Calculated properties

DFT-PBEsol run on Si9C [R3m] finished: lattice constant a = 3.698 Å, lattice constant c = 45.76 Å
DFT-PBE run on CoRu2Mo [P4/mmm] finished: lattice constant a = 3.783 Å, lattice constant c = 3.739 Å
r2SCAN+D3(BJ) run on 1T-TiS2 [P-3m1] finished: lattice constant a = 3.403 Å, lattice constant c = 5.683 Å; vs experiment: a = 3.407, c = 5.695 Å (CdI2 type, single crystal, X-ray diffraction)
DFT-r2SCAN run on Sn2Si3Ge5 [Cm], point defect Sb_Si (site 1 of 2), 1 in every 9 substituted finished: lattice constant a = 7.107 Å, lattice constant b = 20.53 Å, lattice constant c = 4.142 Å, mean distance from the doped site to its 4 nearest neighbours = 2.666 Å, change in volume per atom = 3.040 %
DFT-PBE run on Mg2GeSiO6 [R3], In substituting for Si, 1 in 4 finished: lattice constant a = 4.982 Å, lattice constant c = 13.94 Å, mean distance from the doped site to its 6 nearest neighbours = 2.132 Å, change in volume per atom = 4.410 %
DFT-PBEsol run on C49-TiSi2 finished: lattice constant a = 3.517 Å, lattice constant b = 13.35 Å, lattice constant c = 3.556 Å, density = 4.139 g/cm³, mean distance to the nearest neighbour = 2.486 Å, shortest distance between two atoms = 2.394 Å; vs experiment: density 3.9 g/cm³ (C49); TiSi2 (Cmcm): a = 3.55, b = 13.49, c = 3.55 Å (film, X-ray diffraction, on the paper's own axes)
DFT-PBE run on PbSnMg6O2 [I4/mmm] finished: lattice constant a = 6.224 Å, lattice constant c = 8.820 Å
DFT-PBEsol run on HfWN2 [P-6m2], Cr substituting for W, 1 in 9 finished: lattice constant a = 2.914 Å, lattice constant c = 5.810 Å, mean distance from the doped site to its 6 nearest neighbours = 2.136 Å, change in volume per atom = -0.963 %
DFT-PBEsol run on In4PAs3 [Amm2], point defect Pb_In (next to 2 As and 2 P), with 25% lead finished: lattice constant a = 4.336 Å, lattice constant b = 8.718 Å, lattice constant c = 12.31 Å, mean distance from the doped site to its 4 nearest neighbours = 2.747 Å, change in volume per atom = 5.683 %
DFT-PBE run on Ti4InAlN2 [P-6m2] finished: lattice constant a = 3.043 Å, lattice constant c = 13.86 Å
DFT-PBE run on Al2PAs [P-4m2], point defect Ge_P, with 25% germanium finished: lattice constant a = 3.970 Å, lattice constant c = 11.53 Å, mean distance from the doped site to its 4 nearest neighbours = 2.495 Å, change in volume per atom = 2.257 %
DFT-r2SCAN run on Ga3In3Se4Te2, 2D form finished: lattice constant a = 4.002 Å, lattice constant b = 20.74 Å, mean distance to the nearest neighbour = 2.547 Å, height between the outermost atoms = 5.527 Å, mean distance from Ga to its 4 nearest neighbours = 2.548 Å
DFT-PBE run on Sn2TiS6, point defect Hf_Sn in a sheet, 1 in every 6 substituted finished: lattice constant a = 3.611 Å, lattice constant b = 18.91 Å, mean distance from the doped site to its 6 nearest neighbours = 2.561 Å, change in area per atom = -0.259 %
DFT-PBE run on LuYLa2O6 [Pm] finished: lattice constant a = 5.960 Å, lattice constant b = 3.784 Å, lattice constant c = 6.652 Å
DFT-PBEsol run on HgCdSeTe [R3m] finished: lattice constant a = 4.458 Å, lattice constant c = 21.80 Å, density = 6.898 g/cm³, mean distance to the nearest neighbour = 2.696 Å, shortest distance between two atoms = 2.662 Å
DFT-PBEsol run on MoN [P63/mmc], O substituting for N, 1 in 16 finished: lattice constant a = 2.833 Å, lattice constant c = 11.35 Å, mean distance from the doped site to its 6 nearest neighbours = 2.213 Å, change in volume per atom = 0.344 %
DFT-PBEsol run on ZrHf [R-3m] finished: lattice constant a = 3.140 Å, lattice constant c = 15.37 Å, density = 10.24 g/cm³, mean distance to the nearest neighbour = 3.138 Å, shortest distance between two atoms = 3.138 Å
DFT-PBEsol run on In4AlP5 [Cm], Cd substituting for In (site 2 of 4), 1 in 12 finished: lattice constant a = 7.085 Å, lattice constant b = 4.094 Å, lattice constant c = 16.91 Å, mean distance from the doped site to its 4 nearest neighbours = 2.518 Å, change in volume per atom = -0.287 %
DFT-PBEsol run on Ga4PN3 [P-43m], point defect Se_P, 1 in every 4 substituted finished: lattice constant a = 4.757 Å, mean distance from the doped site to its 4 nearest neighbours = 2.356 Å, change in volume per atom = 0.944 %
DFT-r2SCAN run on ZrHf3C2N2 [I4/mmm], point defect S_N, 1 in every 8 substituted finished: lattice constant a = 4.640 Å, lattice constant c = 9.253 Å, mean distance from the doped site to its 6 nearest neighbours = 2.471 Å, change in volume per atom = 2.880 %
DFT-PBE run on VTiSr2O6 [P4/mmm] finished: lattice constant a = 5.531 Å, lattice constant c = 3.898 Å, density = 5.152 g/cm³, mean distance to the nearest neighbour = 2.104 Å, mean distance from Sr to its 12 nearest neighbours = 2.763 Å
DFT-PBEsol run on PdCo3 [Pmmm] finished: lattice constant a = 2.579 Å, lattice constant b = 3.496 Å, lattice constant c = 5.188 Å, density = 10.06 g/cm³, mean distance to the nearest neighbour = 2.429 Å, shortest distance between two atoms = 2.335 Å
DFT-r2SCAN run on GaBP2 [R3m] finished: lattice constant a = 3.527 Å, lattice constant c = 17.61 Å, density = 3.741 g/cm³, mean distance to the nearest neighbour = 2.075 Å, shortest distance between two atoms = 1.961 Å
DFT-PBE run on C15 Pt2Sr finished: lattice constant a = 7.879 Å; vs experiment: a = 7.742 Å (Cu2Mg type (C15), X-ray diffraction)
DFT-PBE run on SnZn2GeO6 [R3], point defect Sb_Ge, 1 in every 4 substituted finished: lattice constant a = 5.270 Å, lattice constant c = 13.97 Å, mean distance from the doped site to its 6 nearest neighbours = 2.033 Å, change in volume per atom = 3.286 %
DFT-PBE run on LiBC [P63/mmc], point defect Ag_Li, 1 in every 18 substituted finished: lattice constant a = 2.756 Å, lattice constant c = 7.202 Å, mean distance from the doped site to its 12 nearest neighbours = 2.483 Å, change in volume per atom = 2.158 %
DFT-PBEsol run on Nb2TaN3 [P-6m2] finished: lattice constant a = 2.931 Å, lattice constant c = 8.587 Å
DFT-r2SCAN run on Ag [Fm-3m], Pd substituting for Ag, 12.5% Pd finished: lattice constant a = 4.075 Å, mean distance from the doped site to its 12 nearest neighbours = 2.881 Å, change in volume per atom = -2.091 %
DFT-PBEsol run on Zr2InN [P63/mmc] finished: lattice constant a = 3.263 Å, lattice constant c = 14.80 Å; vs experiment: a = 3.27, c = 14.83 Å (MAX phase)
DFT-r2SCAN run on Mg2ZnO3 [P2/m], Au substituting for Zn, 1 in 8 finished: lattice constant a = 5.191 Å, lattice constant b = 3.021 Å, lattice constant c = 7.372 Å, mean distance from the doped site to its 6 nearest neighbours = 2.281 Å, change in volume per atom = 2.038 %
DFT-PBEsol run on TaTiSi2 [P-6m2] finished: lattice constant a = 2.910 Å, lattice constant c = 8.272 Å, density = 7.803 g/cm³, mean distance to the nearest neighbour = 2.650 Å, shortest distance between two atoms = 2.636 Å
DFT-PBEsol run on YKO2 [R-3m] finished: lattice constant a = 3.437 Å, lattice constant c = 18.46 Å, density = 4.219 g/cm³, mean distance to the nearest neighbour = 2.411 Å, mean distance from O to its 3 nearest neighbours = 2.292 Å; vs experiment: a = 3.47, c = 18.6 Å (α-NaFeO2 type)